crystal, space group, system, experiment, theory, remark, ω_max(Γ) [cm-1]
monoclinic Zn₂Sb₂O₇, C2/m, -, -, Hartree-Fock, without LO-TO splitting, 1022
tetragonal zirconium diselenide, I4̄2d, -, -, PBEsol, without LO-TO splitting, 269
monoclinic arsenic selenide, C2/m, -1.5% axial strain in the [010] direction, -, MACE-MPA-0+D3(BJ) (machine-learned potential), without LO-TO splitting, 244
chalcopyrite NaPN₂, I4̄2d, -, -, PBEsol, without LO-TO splitting, 1085
cubic TiNbMoCu, F4̄3m, +1% isotropic strain within the (001) plane, -, PBEsol, without LO-TO splitting, 238
orthorhombic In₂Al₂P₃Sb, Pmm2, -, -, r²SCAN, without LO-TO splitting, 405
monoclinic CuBOSe, Cc, external pressure of 6 GPa, -, PBEsol, without LO-TO splitting, 1139
orthorhombic SnGe, Imm2, -, -, PBEsol, without LO-TO splitting, 246
orthorhombic Cd₃S₂Se, Immm, external pressure of 0.5 GPa, -, r²SCAN, without LO-TO splitting, 245
monoclinic ZrTiW₄Mo₆, C2/m, -, -, HSE06, without LO-TO splitting, 296
tetragonal Y₆Mg₂AlIn₃, I4mm, with the lattice vectors of Y₆Zn₂AlIn₃, -, r²SCAN, without LO-TO splitting, 260
rhombohedral Hf₂TiSe₆, R3̄, -3% isotropic strain within the (0001) plane, -, rVV10, without LO-TO splitting, 246
rhombohedral chromium dioxide, R3m, -, CrO2 (P42/mnm): highest zone-centre phonon = 682 cm⁻¹ (polarized Raman spectroscopy), rVV10, without LO-TO splitting, 759
tetragonal V₅Mo₂, I4/mmm, external pressure of 2.5 GPa, -, r²SCAN, without LO-TO splitting, 297
KTl2InBr4, P2/m, -1.6% biaxial strain in the (100) plane, -, PBEsol, without LO-TO splitting, 122
rhombohedral Al₅AsSb₄, R3m, external pressure of 6 GPa, -, PET-MAD-S 1.6 (machine-learned potential), without LO-TO splitting, 391